compound	symmetry	case	functional	result	experimental value
(100) δ′-dititanium nitride surface	I4<sub>1</sub>/amd, tetragonal	film 10.3 angstroms in thickness	PW91	E<sub>vac</sub> − E<sub>F</sub> 2.71 eV	-
(010) Pb<sub>5</sub>S<sub>4</sub>Se surface	Immm, orthorhombic	film 11.9 angstroms in thickness	PBEsol	electron affinity 3.40 eV	-
In<sub>4</sub>AlGaP<sub>6</sub>	P1, triclinic	-	PBEsol	average bond length from Al to its 4 closest atoms 2.392 Å	-
GaSe	P-6m2	-	LDA	calculated electronic band gap 0.74 eV	band gap = 2.01 eV (hexagonal layered, 300 K, photoluminescence)
Ga<sub>2</sub>Al<sub>4</sub>PAs<sub>5</sub>	P3m1, trigonal	point defect Te<sub>As</sub> (site 5 of 5), substituted fraction x = 1/15	SevenNet-l3i5 (machine-learned potential)	substitution energy 0.17 eV	-
SnGeS<sub>2</sub>	Pmc2<sub>1</sub>, orthorhombic	sheet, 2 monolayers	HSE06@PBE	calculated electronic band gap 1.74 eV	-
LiMgCo<sub>12</sub>P<sub>8</sub>	P-6m2, hexagonal	-	PET-OMat-S (machine-learned potential)	Debye temperature from elastic constants 571.0 K	-
NbGeSb	P4/nmm	-	PBEsol	unit-cell edge length a 3.694 Å; lattice constant c 8.187 Å	-
PbSeO3	P21/m	sheet, 2 layers	LDA	calculated electronic band gap 3.02 eV	bulk PbSeO3 (P21/m): band gap = 3.17 eV
ZrPtS<sub>2</sub>Se<sub>2</sub>	Pm, monoclinic	-	PBE+D3(BJ)	formation enthalpy -0.89 eV/atom	-
ZrNbC<sub>2</sub>	R-3m, rhombohedral	-	MACE-MPA-0 (machine-learned potential)	formation enthalpy -0.75 eV/atom	-
scheelite-type zirconium silicate	-	point defect Ta<sub>Zr</sub>, substituted fraction x = 1/4	PBE	total magnetic moment per cell 0.999 Bohr magnetons	-